DFT results

Within DFT (r2SCAN), a (100) slab of CoZr2Sc (Pnma, No. 62) (6.2 Å film) is found to have a vacuum work function of 3.50 eV. Within DFT-PBEsol, a (010) slab of InPt5 (Cmmm, No. 65) (6.0 Å film) is found to have a vacuum work function of 5.58 eV. Within hybrid DFT (HSE06), a (100) slab of SnNi2Pu2 (P4/mbm, No. 127) (7.0 Å film) (remark: not the ground state) is found to have a vacuum work function of 2.98 eV. Within DFT (r2SCAN), a (110) slab of monoclinic V6C5 (C2/m, No. 12) (4.2 Å film) is found to have a vacuum work function of 3.30 eV. A (10-10) slab of Ni2TiSi6 (P-3m1, No. 164) (6.4 Å film) was studied in DFT (r2SCAN), where its vacuum work function equals 4.90 eV. Within DFT (r2SCAN), a (100) slab of SnCrO4 (I-4m2, No. 119) (5.7 Å film) is found to have a vacuum work function of 5.52 eV. The (110) surface of V5Mo4Rh (P4/mmm) (4.3 Å film) was studied in DFT-PBEsol, where its vacuum work function equals 4.65 eV. A (110) slab of rock salt NpTe (10.8 Å film) was studied in hybrid DFT (HSE06), where its vacuum work function equals 3.05 eV. Within hybrid DFT (HSE06), a (101) slab of Ru4WTa5 (P4/mmm, No. 123) (9.4 Å film) is found to have a vacuum work function of 4.36 eV. Within DFT-PBEsol, the (010) surface of Co6Al5Ge (Cmmm) (18.0 Å film) is found to have a vacuum work function of 4.90 eV. A (110) slab of CuPt5 (P4/mmm, No. 123) (5.8 Å film) was studied in r2SCAN+SOC, where its vacuum work function equals 5.48 eV. A (100) slab of LaCa5N4 (C2/m, No. 12) (22.7 Å film) was studied in r2SCAN+SOC, where its vacuum work function equals 3.12 eV. A thin (110)-oriented layer of In3Hf5 (about 11 Å thick ({100} on the underlying cubic axes), with Sn for the outermost In) was studied in hybrid DFT (HSE06), where its vacuum work function equals 4.01 eV. Within r2SCAN-L, a sheet of SiTe (R-3m) (1 layer) is found to have a vacuum work function of 3.77 eV. The (11-20) surface of kotulskite (PdTe) (P63/mmc) (8.3 Å film) was studied in DFT (r2SCAN), where its vacuum work function equals 4.85 eV. A (11-20) slab of Y4N3 (R-3m, No. 166) (6.9 Å film) was studied in r2SCAN+D3(BJ)-ATM, where its vacuum work function equals 3.02 eV. N replacing Se (NSe) (site 1 of 5) in a sheet of TiHf3S3Se5 (1 in 15) was studied in DFT-PBEsol (remark: doubtful), where its vacuum work function equals 5.86 eV. A thin (10-10)-oriented layer of Mo3CsTe3 (about 9 Å thick) was studied in DFT (LDA) (remark: doubtful), where its vacuum work function equals 2.96 eV. Within DFT (r2SCAN), a (110) slab of AgPdY2 (P4/mmm, No. 123) (14.9 Å film) is found to have a vacuum work function of 3.21 eV. Within DFT (r2SCAN), Sb replacing Se (SbSe) (next to 1 Mo and 2 Ti) in a sheet of MoZrTi2Se8 (1 in 16) (remark: doubtful) is found to have a vacuum work function of 5.53 eV. Within DFT-PBEsol, a (11-20) slab of InTi2N (R-3m, No. 166) (9.2 Å film) is found to have a vacuum work function of 3.68 eV. A (100) slab of Ba3Ge4 (Immm, No. 71) (10.6 Å film) was studied in hybrid DFT (HSE06), where its vacuum work function equals 2.53 eV. Within DFT-PBEsol, a (100) slab of PdPtCoV (I-4m2, No. 119) (9.3 Å film) (remark: doubtful) is found to have a vacuum work function of 4.79 eV. As measured, Te (P3121) has a work function of 4.95 eV. Within DFT (LDA), a (0001) slab of Te (P3121, No. 152) (4.0 Å film) (remark: doubtful) is found to have a vacuum work function of 4.25 eV.